Calculated properties

Compound & Symmetry & Case & Theory & Remark & Result & measured \\
\hline
Er3Al5O12 & Ia-3d & - & revTPSS & - & formation energy -3.35 eV/atom & - \\
sanbornite (barium disilicate) & - & - & BLYP & of the electrons alone, at long wavelengths & refraction index 1.63; optical birefringence 0.0273 & refractive index 1.617 (sanbornite (β, orthorhombic), at 589 nm, single value for biaxial crystal) \\
cubic Hf-Mo compound HfMo$_2$ & Fd$\bar{3}$m, no. 227 & - & r2SCAN+D3 & - & magnetic moment 0.00 μB per atom & - \\
Ti$_4$AlN$_3$ MAX phase & - & - & revPBE & - & formation energy -1.34 eV/atom & - \\
CeRhAs & Pnma & - & vdW-DF-cx & - & K$_0$ 100 GPa & bulk modulus 70 GPa (250 K, synchrotron powder XRD in a diamond anvil cell to 2.5 GPa) \\
tetragonal dodecacalcium hepta-aluminate & I$\bar{4}$, no. 82 & - & rVV10 & - & a-axis lattice constant 12.098 Å; c-axis lattice parameter 11.997 Å & - \\
hexagonal Mn-Sn compound Mn$_3$Sn & P6$_3$/mmc, no. 194 & - & optB88-vdW & - & μ$_{spin}$(Mn) 2.49 μB & ordered moment 2.54 μB (single crystal, for Mn, single-crystal neutron diffraction at 300 K) \\
gamma′-trinickel aluminide & - & - & vdW-DF-cx & - & μ$_{spin}$(Ni) 0.26 μB & ordered moment 0.075 μB (cubic Cu3Au type (L1_2), for Ni, magnetisation) \\
cubic lanthanum ruthenium antimonide (LaRu$_4$Sb$_{12}$) & Im$\bar{3}$, no. 204 & - & SCAN & - & formation energy -0.44 eV/atom & - \\
K$_4$Si$_{23}$ clathrate & - & - & PBE+D3 & - & a-axis lattice constant 10.232 Å & a = 10.3 Å (diffraction) \\
triclinic strontium lithium aluminum nitride & P$\bar{1}$, no. 2 & - & vdW-DF-cx & - & a-axis lattice constant 5.846 Å; unit-cell edge length b 7.483 Å; c-axis lattice parameter 9.936 Å; interaxial angle alpha 83.57 deg; β angle 76.81 deg; unit-cell parameter γ 79.56 deg & - \\
monoclinic barium gallium selenide (Ba$_2$GaSe$_4$) & P2$_1$/c, no. 14 & - & r2SCAN+D4 & - & a-axis lattice constant 13.254 Å; unit-cell edge length b 6.454 Å; c-axis lattice parameter 20.716 Å; β angle 104.36 deg & a = 13.239, b = 6.431, c = 20.643 Å (single crystal, single-crystal X-ray diffraction, on the paper's own axes) \\
rhombohedral tetraboron carbide & R$\bar{3}$m, no. 166 & - & BLYP & - & volume 7.5 Å3/atom & - \\
cubic Laves phase Al$_2$Gd & - & - & BLYP & - & K$_0$ 66 GPa & bulk modulus 80 GPa \\
CsCl-type PtSc & - & - & DFT (r2SCAN) & - & a-axis lattice constant 3.284 Å & a = 3.268 Å \\
YbP & Fm-3m & - & OFR2 & - & K$_0$ 79 GPa & bulk modulus 104 GPa (295 K, synchrotron powder X-ray diffraction under pressure) \\
hexagonal Sc-Ga compound Sc$_5$Ga$_3$ & P6$_3$/mcm, no. 193 & - & DFT (r2SCAN) & - & volume 21.0 Å3/atom & - \\
hexagonal platinum boride (Pt$_2$B) & P6$_3$/mmc, no. 194 & - & BEEF-vdW & - & magnetic moment 0.00 μB per atom & - \\
trigonal chromium heminitride & P$\bar{3}$1m, no. 162 & - & vdW-DF3-opt2 & - & volume 9.5 Å3/atom & volume 9.97 Å³/atom (diffraction) \\
hexagonal Ce-Al compound Ce$_3$Al & P6$_3$/mmc, no. 194 & - & LAK & - & μ$_{spin}$(Ce) 1.19 μB & - \\
rhombohedral perovskite cesium tribromogermanate & - & - & HSEsol & - & a-axis lattice constant 7.827 Å; c-axis lattice parameter 9.815 Å & a = 7.899, c = 9.998 Å (powder X-ray diffraction) \\
monoclinic EuK$_2$GeSe$_5$ & P2$_1$/c, no. 14 & - & r2SCANh & - & calculated bandgap energy 1.20 eV & band gap 1.84 eV (monoclinic) \\
MnSO4 & Cmcm & - & PBE0 & - & a-axis lattice constant 5.277 Å; unit-cell edge length b 8.129 Å; c-axis lattice parameter 6.882 Å & a = 5.267, b = 8.046, c = 6.848 Å (diffraction, on the paper's own axes) \\
B2 IrSc & - & - & rVV10 & - & a-axis lattice constant 3.250 Å & a = 3.205 Å (CsCl type) \\
HgF2 & Fm-3m & - & r2SCAN-L & - & formation energy -1.54 eV/atom & formation enthalpy -405 kJ/mol (298 K) \\
orthorhombic dilithium metasilicate & Cmc2$_1$, no. 36 & on the r2SCAN structure & G₀W₀@PBE & - & calculated bandgap energy 8.63 eV & - \\
B2 caesium chloride & - & - & revPBE+D3 & - & electronic dielectric constant 2.71 & electronic permittivity 2.63 (290 K) \\
jeppeite (K2Ti6O13) & C2/m & - & RPBE & - & a-axis lattice constant 16.037 Å; unit-cell edge length b 3.843 Å; c-axis lattice parameter 9.336 Å; β angle 100.88 deg & - \\
β-manganous sulfide & F$\bar{4}$3m, no. 216 & - & RPBE & without LO-TO splitting & top zone-centre optical mode 264 1/cm & MnS (rock salt, Fm-3m): highest zone-centre phonon 185 cm⁻¹ (infrared reflectance) \\
cubic aluminum vanadium sulfide (AlV$_4$S$_8$) & F$\bar{4}$3m, no. 216 & - & r2SCAN+rVV10 & - & magnetic moment 0.38 μB per atom & - \\
FeSi-type RuGe & - & - & HSEsol & - & calculated minimum direct energy gap 0.70 eV & band gap 0.15 eV (B20 cubic, ceramic, electrical resistivity) \\
cubic Sc-Ni compound ScNi$_2$ & Fd$\bar{3}$m, no. 227 & - & revPBE & - & a-axis lattice constant 6.965 Å & a = 6.926 Å (diffraction) \\